{"compound": "ClPo", "space_group": "C2/m, #12", "method": "r²SCAN+D3(BJ)", "average volume per atom [Å3/atom]": 30.9}
{"compound": "SrAl2O4 (strontium aluminate)", "space_group": "Pnma, #62", "system": "at 10 GPa", "observed": "SrAl2O4 (P21) at ambient pressure: volume = 13.71 Å³/atom (diffraction)", "method": "vdW-DF3-opt1", "average volume per atom [Å3/atom]": 9.7}
{"compound": "CaSb", "space_group": "P63/mmc, #194", "method": "BLYP", "average volume per atom [Å3/atom]": 34.6}
{"compound": "Ca2CdNi2", "space_group": "Immm, #71", "method": "PET-OMat-S (machine-learned potential)", "average volume per atom [Å3/atom]": 20.9}
{"compound": "GaNaTe2", "space_group": "I-42d, #122", "method": "r²SCAN", "average volume per atom [Å3/atom]": 33.9}
{"compound": "Ba4SSe3", "space_group": "Cmmm, #65", "system": "-2.4% biaxial strain in the (100) plane", "method": "r²SCAN", "average volume per atom [Å3/atom]": 34.7}
{"compound": "BrKO2Se", "space_group": "P21/m, #11", "method": "r²SCAN", "average volume per atom [Å3/atom]": 24.2}
{"compound": "Nb3W5", "space_group": "Cmmm, #65", "method": "PET-OMat-S (machine-learned potential)", "average volume per atom [Å3/atom]": 16.9}
{"compound": "AlGaIn2O6", "space_group": "P-6m2, #187", "system": "+2.4% biaxial strain in the (0001) plane", "method": "PBEsol", "average volume per atom [Å3/atom]": 11.5}
{"compound": "Bi2CrCuO6", "space_group": "C2/m, #12", "method": "HSE06", "average volume per atom [Å3/atom]": 12.1}
{"compound": "Na2SnZrSe2S2", "space_group": "P2/m", "method": "HSE06", "average volume per atom [Å3/atom]": 23.7}
{"compound": "SnSe2 (tin diselenide)", "space_group": "P21, #4", "observed": "SnSe2 (P-3m1): volume = 25.64 Å³/atom (diffraction)", "method": "PBEsol", "average volume per atom [Å3/atom]": 31.3}
{"compound": "Mo5Ta", "space_group": "Cmmm, #65", "system": "at 15 GPa", "method": "EAM (force field)", "average volume per atom [Å3/atom]": 15.1}
{"compound": "NaSe2Y", "space_group": "P-3m1, #164", "method": "LDA", "average volume per atom [Å3/atom]": 24.3}
{"compound": "OSb2Sr4", "space_group": "I4mm, #107", "method": "PBEsol", "average volume per atom [Å3/atom]": 29.7}
{"compound": "H6InRuTl", "space_group": "P312, #149", "method": "PBEsol", "average volume per atom [Å3/atom]": 12.3}